First-principles data

Calculations on Mg3NiO4 (Cmmm) with r2SCAN+U yield a rms displacement at 298 K (Mg, a) of 0.063 Å, a rms displacement at 298 K (Mg, b) of 0.063 Å, a rms displacement at 298 K (Mg, c) of 0.062 Å, a rms displacement at 298 K (Ni, a) of 0.058 Å, a rms displacement at 298 K (Ni, b) of 0.058 Å and a rms displacement at 298 K (Ni, c) of 0.058 Å.
With HSE06 + spin-orbit coupling, we obtain for WMo2Se6 (P3m1) a undoped Seebeck coefficient (a, 900 K) of 99 μV/K.
Calculations on V3Sn (Pm-3n) with r2SCAN yield a rms displacement along one axis at 0 K (V) of 0.042 Å and a rms displacement along one axis at 0 K (Sn) of 0.033 Å.
With r2SCAN, we obtain for BaTh(PO₄)₂ (C2/c, no. 15) (600 K) a cubic forces at classical thermal displacements percent of harmonic of 18, a four phonon percent of heat carrying phonons scattering of 20 and a tunnelling percent of conductivity of 44.
With r2SCAN, we obtain for K₂PtS₂ (Immm, no. 71) (600 K) a median speed (heat carriers along the worst direction) of 1.4 km/s and a median lifetime (heat carriers along the worst direction) of 6.0 ps.
Calculations on C16H10ClN3O2Zn (P21/m) with r2SCAN+rVV10 yield a mean phonon frequency (Zn) of 164 cm-1, a mean phonon frequency (C) of 882 cm-1, a mean phonon frequency (O) of 473 cm-1, a mean phonon frequency (N) of 730 cm-1, a mean phonon frequency (H) of 1672 cm-1 and a mean phonon frequency (Cl) of 150 cm-1.
With r2SCAN+rVV10, we obtain for K₂BiInI₆ (R3, no. 146) an energy above hull of 54 meV/atom, a cohesive energy of 2.53 eV/atom, a density of 4.24 g/cm³ and a formation energy with spin-orbit coupling of -0.917 eV/atom.
With r2SCAN, we obtain for P₂O₅ (phosphoric anhydride) (Fdd2, no. 43) an elastic constant (C44) of 8.3 GPa, an elastic constant (C55) of 40.0 GPa and an elastic constant (C66) of 39.1 GPa.
Calculations on AgBi₂RhO₆ (R3, no. 146) with r2SCAN + spin-orbit coupling (remark: The undoped crystal's own electrons and holes change the coefficient by 10 μV/K or more up to 10¹⁹ per cm³ at 300 K, up to 10²⁰ at 600 K and up to 10²¹ at 900 K, and the second set's often at heavier doping and lower temperature too. Those values, of which some even have their sign reversed, hang on the gap, and on giving electrons and holes the same relaxation time. r2SCAN usually makes a gap too narrow. HSE06 gives these bands a gap of 0.86 eV) yield a undoped conductivity over relaxation time (300 K) of 0.064 ×10¹⁸ per Ω m s, a undoped conductivity over relaxation time (600 K) of 1.6 ×10¹⁸ per Ω m s and a undoped conductivity over relaxation time (900 K) of 5.5 ×10¹⁸ per Ω m s.
Calculations on NiAs-type scandium monotelluride with PBEsol + spin-orbit coupling yield a phonon energy below which half of the resistivity at 77 K lies of 9.9 meV.
Calculations on MgZnMn₂O₆ (R3, no. 146) with r2SCAN+U (remark: without LO-TO splitting) yield a top optical phonon of 684 cm⁻¹.
With r2SCAN+U and HSE06, we obtain for FeOF (iron(III) oxyfluoride) (Pmn2₁, no. 31) a static permittivity of 14.0.
With PBEsol, we obtain for Ni₅Ge₃ (C2/c, no. 15) a phonon energy below which half of the resistivity at 77 K lies of 10 meV.
With r2SCAN, we obtain for Sc4Ti3O12 (P1) a strongest Raman line of 108 cm-1, a strongest Raman line percent of area of 21, a strongest Raman line efficiency of 470 ×10⁻⁹ per cm per sr, a total Raman efficiency of 2200 ×10⁻⁹ per cm per sr and a mean electronic permittivity of 5.36.
With r2SCAN, we obtain for Sr₃Al₃Ge₂SbO₁₄ (P321, no. 150) (600 K) a frequency below which heat is carried in 100 nm grains (50%) of 73 cm-1 and a frequency below which heat is carried in 100 nm grains (90%) of 376 cm-1.
With r2SCAN+rVV10, we obtain for laurionite-type barium hydroxide iodide a rms displacement at 298 K (H, a) of 0.227 Å, a rms displacement at 298 K (H, b) of 0.263 Å, a rms displacement at 298 K (H, c) of 0.210 Å, a rms displacement at 298 K (I, a) of 0.137 Å, a rms displacement at 298 K (I, b) of 0.146 Å and a rms displacement at 298 K (I, c) of 0.149 Å.
Calculations on Zn₄B₆O₁₂Te (I-43m, no. 217) with r2SCAN (remark: signs depend on the cell's orientation) yield a Pockels coefficient (r41) of 0.25 pm/V.
Calculations on conduction-band electrons in type-II clathrate germanium (Fd-3m, no. 227) with HSE06 yield a Seebeck coefficient at 300 K (doping 1e+18 per cm³) of -402 μV/K, a Seebeck coefficient at 300 K (doping 1e+19 per cm³) of -212 μV/K and a Seebeck coefficient at 300 K (doping 1e+20 per cm³) of -68 μV/K.
With r2SCAN+U, we obtain for Zn₂Mo₃O₈ (P6₃mc, no. 186) (remark: signs depend on the cell's orientation) a piezoelectric strain coefficient (d15) of 2.2 pC/N, a piezoelectric strain coefficient (d31) of 0.4 pC/N and a piezoelectric strain coefficient (d33) of 0.1 pC/N.
With r2SCAN, we obtain for Ba₃Si₆O₉N₄ (P3, no. 143) a rms displacement at 298 K (N, c) of 0.099 Å and a rms displacement at 298 K (N, perpendicular to c) of 0.065 Å.
Calculations on electrons in CdP2 (Pna21) with r2SCAN + spin-orbit coupling yield a Seebeck coefficient at 600 K (doping 1e+18 per cm³) of -636 μV/K, a Seebeck coefficient at 600 K (doping 1e+19 per cm³) of -438 μV/K, a Seebeck coefficient at 600 K (doping 1e+20 per cm³) of -247 μV/K and a Seebeck coefficient at 600 K (doping 1e+21 per cm³) of -84 μV/K.
Calculations on P 2p in Pt₅GaP (P4/mmm, no. 123) (reference: CoP, in space group 62) with r2SCAN yield a binding energy from the Fermi level of 130.71 eV, a binding energy shift of 1.21 eV, an initial state part of the shift of 0.94 eV and a screening part of the shift of 0.27 eV.
With r2SCAN+U, we obtain for Ca₂CoTeO₆ (P2₁/c, no. 14) (remark: without LO-TO splitting) a top optical phonon of 707 cm⁻¹. Measurements on it find a highest zone-centre phonon of 725 cm⁻¹ (powder, 295 K, unpolarised Raman scattering).
Calculations on Sr₂LaIrO₆ (R-3, no. 148) (300 K) with r2SCAN yield a lattice thermal conductivity (a) of 2.0 W/(m K), a lattice thermal conductivity (b) of 2.0 W/(m K) and a lattice thermal conductivity (c) of 1.7 W/(m K).
With r2SCAN, we obtain for SrCu₂GeS₄ (P3₂21, no. 154) a mean phonon frequency (Sr) of 99 cm-1, a mean phonon frequency (Cu) of 115 cm-1, a mean phonon frequency (Ge) of 209 cm-1 and a mean phonon frequency (S) of 253 cm-1.
Calculations on SrZn2N2 (P-3m1) with r2SCAN yield a mean on site force constant (Sr) of 131 N/m, a mean on site force constant (Zn) of 129 N/m and a mean on site force constant (N) of 145 N/m.
Calculations on conduction-band electrons in YAg₃S₃ (R-3, no. 148) with HSE06 + spin-orbit coupling yield a Seebeck coefficient at 300 K (doping 1e+18 per cm³) of -368 μV/K, a Seebeck coefficient at 300 K (doping 1e+19 per cm³) of -183 μV/K, a Seebeck coefficient at 300 K (doping 1e+20 per cm³) of -66 μV/K and a Seebeck coefficient at 300 K (doping 1e+21 per cm³) of -67 μV/K.
With r2SCAN, we obtain for cupromolybdite (Cu₃Mo₂O₉) a highest mode slope of 2.0 cm-1/GPa, a highest mode Gruneisen parameter of 0.09 and a bulk modulus of 47 GPa.
Calculations on AgCN (silver(I) cyanide) (R3m, no. 160) with r2SCAN (remark: signs depend on the cell's orientation) yield a second-harmonic coefficient (d33) of 0.95 pm/V, a second-harmonic coefficient (d31) of 0.82 pm/V and a second-harmonic coefficient (d22) of -0.59 pm/V.
With r2SCAN, we obtain for BaBi2Mo4O16 (C2/c) a rms displacement at 298 K (Ba, a) of 0.129 Å, a rms displacement at 298 K (Ba, b) of 0.100 Å, a rms displacement at 298 K (Ba, c) of 0.120 Å, a rms displacement at 298 K (Bi, a) of 0.098 Å, a rms displacement at 298 K (Bi, b) of 0.104 Å and a rms displacement at 298 K (Bi, c) of 0.104 Å.
With r2SCAN+rVV10, we obtain for AlPSe₃S (P1, no. 1) (600 K) a lattice thermal conductivity (a) of 1.9 W/(m K), a lattice thermal conductivity (b) of 1.9 W/(m K) and a lattice thermal conductivity (c) of 2.2 W/(m K).
Calculations on Ba4Nb3O10 (I4/mmm) with r2SCAN yield a volume of 14.8 Å³ per atom.